First-principles data

compound & space group & system & theory & remark & result & measured \\
\hline
monoclinic HAs3O6(10-1) surface & P2_1/c, monoclinic & - & DD-RSH-CAM, as a correction to r2SCAN & - & electron affinity by DD-RSH-CAM 1.28 eV; ionisation energy by DD-RSH-CAM at the most stable face 8.82 eV & - \\
orthorhombic HfTa2C2(011) surface & Immm, orthorhombic & - & PBEsol & - & work function 3.92 eV & - \\
MnV15Si8O56 & R3 & - & r2SCAN & - & shear modulus 50 GPa; Young's modulus 122 GPa & - \\
monoclinic Hf3BTe3 & P2_1/m, monoclinic & - & r2SCAN & - & bulk modulus 57 GPa & - \\
orthorhombic Fe6GaB2 & Immm, orthorhombic & H interstitial (H_{i}) & r2SCAN & - & binding energy of one added H atom -0.10 eV; volume that one added H atom takes up 1.5 Å³; change of the cell's net moment with one H atom added -0.35 μB; net moment lost on adding one H atom 0.35 μB & - \\
rhombohedral TlNdTe2 & R-3m, rhombohedral & - & the study of doping limits (r2SCAN+rVV10, against HSE06's band edges) & - & n-type doping limit below the conduction-band bottom 0.13 eV; p-type doping limit above the valence-band top -0.67 eV & - \\
tetragonal CaHf4N5(310) surface & I4/m, tetragonal & - & r2SCAN & - & surface energy 1.47 J/m2 & - \\
triclinic Ni2Pt3 & P-1, triclinic & - & r2SCAN & - & net magnetic moment 0.58 μB/atom & - \\
tetragonal MgAl2GeN4 & I-42m, tetragonal & - & PBE0 & - & volume 11.0 Å³/atom & - \\
rhombohedral Zr2TaFe8Al(10-11) surface & R3m, rhombohedral & - & r2SCAN & on the Fe3Al side of (10−11), N next to Fe and Zr, H to Al, Fe and Zr & energy of NH3's fragments side by side in r2SCAN -1.79 eV & - \\
hexagonal Ra3Ga5 & P6_3/mmc, hexagonal & - & r2SCAN & - & volume 29.8 Å³/atom & - \\
t-HfO2 & - & - & G0W0 with spin-orbit coupling & - & computed band gap 6.78 eV & HfO2 (phase not stated): band gap 5.8 eV (approximate) \\
rhombohedral Pu6HfO12 & R-3, rhombohedral & - & r2SCAN & - & shear modulus 68 GPa; Young's modulus 180 GPa & - \\
lithium niobate-type MgTiO3 & - & - & r2SCAN & - & net magnetic moment 0.00 μB/atom & - \\
rhombohedral TlAsO3 & R-3, rhombohedral & - & derived from a search for surface states (r2SCAN) & - & share of the crystal's semilocal gap that the face keeps 100 % & - \\
triclinic K2SnSe3 & P-1, triclinic & - & HSE06+D3 & - & net magnetic moment 0.00 μB/atom & - \\
Na2P2S6 & P21/m & - & HSE06 & - & computed least direct gap 3.21 eV & - \\
hexagonal Lu6TaBi2 & P-62m, hexagonal & - & r2SCAN & - & formation energy -0.40 eV/atom & - \\
tetragonal RbNa3Li12Ge4O16 & I4/m, tetragonal & - & r2SCAN & - & net magnetic moment 0.00 μB/atom & - \\
γ-Ba4Ta2O9 & P6_3/m, hexagonal & - & HSE06 & - & computed least direct gap 5.62 eV; computed band gap with spin-orbit coupling 5.58 eV & - \\
GeSiO4 & I-4 & - & DD-r2SCANH with spin-orbit coupling & - & computed band gap 9.54 eV & - \\
As4S4 & C2/c & - & HSE06 & - & computed least direct gap 2.53 eV; computed band gap with spin-orbit coupling 2.37 eV & As4S4 (P21/c): band gap 2.4 eV (single crystal, photoconductivity threshold) \\
orthorhombic BaIn2Te4 & Cccm, orthorhombic & - & HSE06 & - & computed band gap 1.72 eV & - \\
BaGe2O5 & Cmce & - & r2SCAN & - & density 6.13 g/cm³; energy above competing phases 29 meV/atom; cohesive energy 5.24 eV/atom & - \\
3C-SiC & - & Ag interstitial (Ag_{i}) & the study of a defect in DD-RSH-CAM (with r2SCAN's lattice and size correction) & - & defect's deepest level by DD-RSH-CAM, from the nearer band edge 0.40 eV & - \\
rhombohedral Mg2RhCu3(0001) surface & R-3m, rhombohedral & - & r2SCAN+rVV10 & - & surface energy 1.63 J/m2 & - \\
orthorhombic Cd2TiO4 & Pbam, orthorhombic & - & r2SCAN & - & density 6.70 g/cm³; energy above competing phases 50 meV/atom; cohesive energy 4.73 eV/atom & - \\
orthorhombic Ca4PtGa3 & Amm2, orthorhombic & - & r2SCAN & - & net magnetic moment 0.00 μB/atom & - \\
orthorhombic Ta3SiTe6 & Pnma, orthorhombic & - & r2SCAN+rVV10 & - & shear modulus 27 GPa; Young's modulus 66 GPa & - \\
beta-Mg3As2 & - & - & HSE06 & - & computed least direct gap 1.77 eV; computed band gap with spin-orbit coupling 1.50 eV & Mg3As2 (cubic, Ia-3): band gap 2.6 eV \\
HgCd4Te5 & I-4m2 & (100) surface & r2SCAN+rVV10 & - & surface energy 0.35 J/m2 & - \\
wolframite-type MnMoO4 & P2/c & - & r2SCAN+U & - & net magnetic moment 0.00 μB/atom & - \\